{"compound": "yttrium nickel germanide (YNi2Ge2)", "space_group": "No. 139", "system": "(100) facet, 8.1 Å thick film", "method": "DFT (PBE)", "electron work function [eV]": 4.22}
{"compound": "intermetallic FePd6Au", "space_group": "No. 123", "method": "DFT (PBE)", "D(E) averaged from about 0.4 eV below to about 0.4 eV above EF [states/eV per atom]": 0.962, "degree of spin polarisation around EF [%]": -29.32, "largest atomic spin magnetic moment [Bohr magnetons]": 3.291}
{"compound": "Mo2 S1 Se3", "space_group": "No. 31", "system": "2D sheet, number of layers: 1", "method": "r²SCAN+rVV10", "remark": "doubtful: it includes the strain energy of another functional's geometry", "heat of formation [eV atom⁻¹]": -0.76}
{"compound": "intermetallic RhNiAl2", "space_group": "No. 123", "method": "DFT (PBE)", "θD from elastic constants [K]": 475.6}
{"compound": "lithium chromium oxide (Li2CrO3)", "space_group": "No. 15", "system": "(001) facet, 7.0 Å thick film", "method": "MACE-MPA-0 (machine-learned potential)", "γ_surf [J m⁻²]": 1.18}
{"compound": "monoclinic KO3Cl", "method": "MACE-MPA-0 (machine-learned potential)", "mean atomic volume [Å³ per atom]": 19.1, "observed": "volume = 17.05 Å³/atom (diffraction)"}
{"compound": "NbWMo2Se8", "space_group": "Pmm2", "system": "Sb substituting for Se (site 1 of 4), 1 in 16", "method": "PET-MAD-S 1.6 (machine-learned potential)", "remark": "doubtful: it includes the strain energy of another functional's geometry", "energy of substitution [eV]": 1.97}
{"compound": "C2 Ge1 Sn3", "space_group": "No. 156", "method": "DFT (PBE)", "lattice constant a [angstrom]": 3.807, "unit-cell edge length c [angstrom]": 9.713}
{"compound": "HfCoNiSi2", "space_group": "I-4m2", "method": "RPBE", "remark": "doubtful: it includes the strain energy of another functional's geometry", "heat of formation [eV atom⁻¹]": -0.69}
{"compound": "Al3Zn", "space_group": "Pm-3m", "system": "(111) surface, 11.6 Å film", "method": "DFT-LDA", "electron work function [eV]": 4.27}
{"compound": "B2 ScCu", "space_group": "Pm-3m", "method": "DFT (PBEsol)", "B0 [GPa]": 99}
{"compound": "In2SeS", "space_group": "R3m", "system": "As substituting for S, 1 in 7", "method": "MACE-MPA-0+D3(BJ) (machine-learned potential)", "energy of substitution [eV]": 1.50}
{"compound": "C1 Si2 (110)", "space_group": "No. 74", "system": "11.3 Å thick film", "method": "DFT (PBE)", "electron work function [eV]": 4.63}
{"compound": "iridium oxide (IrO2)", "space_group": "No. 65", "system": "neutral V_Ir defect (site 2 of 2), 24-atom simulation cell, +1% equibiaxial strain parallel to (110)", "method": "DFT (PBEsol)", "D(E) averaged from about 0.4 eV below to about 0.4 eV above EF [states/eV per atom]": 0.594}
{"compound": "hexagonal HfB2", "method": "DFT (PBEsol)", "heat of formation [eV atom⁻¹]": -1.08, "observed": "formation enthalpy = -336.1 kJ/mol"}
{"compound": "Cd2 Mg2 S3 Se1", "space_group": "No. 8", "method": "PET-OMAD-S (machine-learned potential)", "Voigt–Reuss–Hill shear modulus [GPa]": 15.29, "VRH Young's modulus [GPa]": 41.98, "ω_max(Γ) of the simulation cell [1/cm]": 331.0, "mixing energy relative to MgCdS2 and MgCdSe2 in the P3m1 structure [meV atom⁻¹]": 10.56, "VRH Poisson's ratio": 0.373, "polycrystalline longitudinal elastic wave velocity vl [km/s]": 4.455}